CSi in C2/m, -1.2% uniaxial strain along [100] | OFR2 | volume: 10.8 Å³/atom; vs measured: unstrained CSi (R3m): volume 10.33 Å³/atom (diffraction)